{"formula": "CsZnP", "sg": "P-6m2", "case": "-0.8% uniaxial strain along [1-100]", "xc": "r²SCAN", "remark": "doubtful", "m_h* (harmonic average over directions) [m0]": 0.281}
{"formula": "Ag6Ge2O7", "sg": "P21", "case": "+2% uniaxial strain along [001]", "xc": "GGA-PBEsol", "V/N [Å^3/atom]": 14.3, "lab value": "unstrained Ag6Ge2O7 (P21): volume 14.50 Å³/atom (diffraction)"}
{"formula": "ZrNi2Sn", "sg": "P6_3/mmc", "xc": "r²SCAN", "calculated electronic band gap [eV]": 0.00, "lab value": "ZrNi2Sn (Heusler, Fm-3m): band gap 0 eV (a metal, no gap)"}
{"formula": "NbCo4Al3", "sg": "I4/mmm", "case": "+2% biaxial strain in the (001) plane", "xc": "r²SCAN", "strain component in the direction normal to (001) [%]": -1.546}
{"formula": "LaH2Br", "sg": "R-3m", "case": "+0.75% shear strain between [11-20] and [0001]", "xc": "r2SCAN+D3(BJ)", "m_e* [m0]": 2.40}
{"formula": "NbMo3SSe7", "sg": "Pm", "xc": "r2SCAN+D3(BJ)", "average DOS within approximately ±0.4 eV of the Fermi level [states/eV per atom]": 0.292}
{"formula": "Ca4HfPtO8", "sg": "P2/m", "case": "-1.5% biaxial strain in the (010) plane", "xc": "PET-OMAD-S (machine-learned potential)", "V/N [Å^3/atom]": 12.3}
{"formula": "Ag2CrGaO4", "sg": "C2/m", "xc": "MACE-MPA-0 (machine-learned potential)", "V/N [Å^3/atom]": 12.6}
{"formula": "BaFeS2O8", "sg": "P-3m1", "xc": "r²SCAN", "total magnetic moment per atom [μB/atom]": 0.33}
{"formula": "BeAg2PbS4", "sg": "I-42m", "xc": "vdW-DF3-opt2", "average DOS within approximately ±0.2 eV of the Fermi level [states/eV per atom]": 0.431}
{"formula": "RuAgF6", "sg": "P-31c", "xc": "r²SCAN", "maximum local spin moment [μ_B]": 1.789}
{"formula": "MnO", "sg": "Cm", "case": "at 6 GPa", "xc": "r²SCAN", "length of lattice vector a [Å]": 5.445, "cell length b [Å]": 3.366, "lattice parameter c [Å]": 8.295, "volumetric mass density [g/cm3]": 4.806, "avg. NN distance r_NN [Å]": 1.998, "shortest center-to-vertex distance in the O coordination polyhedron [Å]": 1.994, "lab value": "MnO (Fm-3m) at ambient pressure: density 5.4 g/cm³ (given as specific gravity)"}
{"formula": "W5Se6Te4", "sg": "P-3m1", "case": "on the lattice of Pt5Se6Te4", "xc": "EV93", "average DOS within approximately ±0.4 eV of the Fermi level [states/eV per atom]": 0.929}
{"formula": "Ba2Mg2Sb2O", "sg": "I4/mmm", "xc": "ωB97X", "calculated electronic band gap [eV]": 4.43}
{"formula": "CoNiAl4O8", "sg": "F-43m", "xc": "MACE-MPA-0 (machine-learned potential)", "remark": "not the ground state", "lowest zone-centre optic mode frequency (negative when imaginary) [cm⁻¹]": 174.1}
{"formula": "Ta4FeP", "sg": "P4/mcc", "xc": "GGA-PBEsol", "V/N [Å^3/atom]": 15.3}
{"formula": "SrNiSeO6", "sg": "P312", "xc": "DD-RSH-CAM", "calculated electronic band gap [eV]": 4.23}
{"formula": "Rb2KNF6", "sg": "Fm-3m", "xc": "LDA", "remark": "without LO-TO splitting", "maximum zone-center phonon frequency (no LO-TO splitting) [cm⁻¹]": 511}
{"formula": "Zr3S5Te", "sg": "P3m1", "xc": "HSE06+D3(BJ)", "remark": "doubtful: it includes the strain energy of another functional's geometry", "formation enthalpy [eV/atom]": -1.69}
{"formula": "La6SiC2I6", "sg": "C2/m", "xc": "SevenNet-l3i5+D3(BJ) (machine-learned potential)", "remark": "without LO-TO splitting", "maximum zone-center phonon frequency (no LO-TO splitting) [cm⁻¹]": 295}
{"formula": "ordered Sr0.5Ca1.5IrAgN", "sg": "Pmma", "xc": "r²SCAN", "formation enthalpy [eV/atom]": -0.62}
{"formula": "Mn2CuSi", "sg": "F-43m", "xc": "PBEsol+SOC", "remark": "doubtful", "total magnetic moment per atom [μB/atom]": 0.25}
{"formula": "PbMg7S6Se2", "sg": "P3m1", "xc": "LDA", "calculated lowest direct bandgap [eV]": 1.706}
{"formula": "Cr2PtB2", "sg": "Immm", "case": "on the lattice of Cr2NiB2", "xc": "r2SCAN-L", "average DOS within approximately ±0.2 eV of the Fermi level [states/eV per atom]": 0.635}